DFT results

Task: estimate the r2SCAN result for Sc<sub>4</sub>SnSe<sub>3</sub> [No. 65].
Answer: volume 21.7 Å³ per atom

Q: What does PBEsol give for CaCu<sub>2</sub>O<sub>3</sub> [No. 59]?
A: The volume is 12.1 Å³ per atom.

Q: What does PET-OMAD-S+D3(BJ) (machine-learned potential) give for Mg<sub>2</sub>ZnHgSSe<sub>3</sub> [No. 6] (under 4 GPa pressure)?
A: The volume is 22.6 Å³ per atom.

Measurements on unstrained SiO2 (P3221) find a volume of 12.55 Å³/atom (diffraction).
Q: What does PET-OMAD-S (machine-learned potential) give for SiO<sub>2</sub> [No. 230] (+0.75% biaxial strain parallel to (111))?
A: The volume is 17.6 Å³ per atom.

Q: What does LDA give for Hf<sub>3</sub>Ru [No. 223]?
A: The volume is 18.1 Å³ per atom.

Q: What does PBEsol give for Gd<sub>6</sub>TaO<sub>12</sub> [No. 148]?
A: The volume is 13.8 Å³ per atom.

Q: What does r2SCAN give for Pb<sub>2</sub>Cd<sub>2</sub>SnSe<sub>5</sub> [No. 2] (under 3 GPa pressure)?
A: The volume is 25.2 Å³ per atom.

Task: estimate the PET-OMAD-S (machine-learned potential) result for Sn3Si6C [Imm2] (+1% biaxial strain in the (001) plane).
Answer: volume 21.7 Å³ per atom

Task: estimate the PBEsol result for Ni<sub>6</sub>AlTe<sub>2</sub> [No. 107] (+3% [001] uniaxial strain).
Answer: volume 14.1 Å³ per atom

Task: estimate the PBEsol result for SmAuGe [No. 36] (-1% biaxial strain parallel to (0001)).
Answer: volume 21.8 Å³ per atom

Experimentally, TaIr (Pmma) has a volume of 15.47 Å³/atom (diffraction).
Q: What does PET-OMat-S (machine-learned potential) give for TaIr [No. 62]?
A: The volume is 16.4 Å³ per atom.

Q: What does PET-OMat-S+D3(BJ) (machine-learned potential) give for SrCaS<sub>2</sub>O<sub>8</sub> [No. 148]?
A: The volume is 13.0 Å³ per atom.

When ZrFe2 (Fd-3m) is measured, the volume is 14.83 Å³/atom (diffraction).
Task: estimate the SevenNet-0 (machine-learned potential) result for C15 ZrFe2 [Fd-3m].
Answer: volume 14.6 Å³ per atom

Q: What does PET-OMAD-S (machine-learned potential) give for RuNiCu [No. 44] (+1.6% [010] uniaxial strain)?
A: The volume is 11.8 Å³ per atom.

As measured, Mo3Ga (Pm-3n) has a volume of 15.06 Å³/atom (65 K, diffraction).
Q: What does PBEsol give for A15 Mo3Ga [Pm-3n]?
A: The volume is 14.8 Å³ per atom.

In experiments on Ti2N (I41/amd), the volume is 12.58 Å³/atom (diffraction).
Task: estimate the PBEsol result for delta′-Ti<sub>2</sub>N [No. 141].
Answer: volume 12.3 Å³ per atom

Q: What does LDA give for MgCuNiIn [No. 216]?
A: The volume is 14.1 Å³ per atom.

Q: What does PBEsol give for AuZn<sub>5</sub> [No. 189]?
A: The volume is 14.3 Å³ per atom.

Task: estimate the r2SCAN result for PbZn<sub>3</sub>S<sub>4</sub> [No. 160].
Answer: volume 22.6 Å³ per atom

In the lab, MoPt2 (Immm) at ambient pressure shows a volume of 15.06 Å³/atom (diffraction).
Q: What does HSE12s give for MoPt<sub>2</sub> [No. 71] (under 4 GPa pressure)?
A: The volume is 14.6 Å³ per atom.

Q: What does vdW-DF3-opt1 give for C<sub>2</sub>H<sub>3</sub>As [No. 36]?
A: The volume is 13.0 Å³ per atom.

Task: estimate the r2SCAN result for VTaCoSi<sub>2</sub> [No. 119] (remark: doubtful).
Answer: volume 15.3 Å³ per atom

Task: estimate the PET-OMat-S (machine-learned potential) result for Ca2Ni3P [R-3m].
Answer: volume 15.2 Å³ per atom

Task: estimate the MACE-MPA-0 (machine-learned potential) result for CoRhNi4Al8 [P2/m].
Answer: volume 13.5 Å³ per atom